GaS (R$\bar{3}$m); vdW-DF-cx; calculated direct band gap: 1.517 eV [measured: GaS (3-layer polytype, R-3m): band gap = 2.55 eV (film, room-temperature photoluminescence)]
SnGeSi4O12 (C2), at 4 GPa; DFT (PBEsol); cell volume per atom: 12 A^3/atom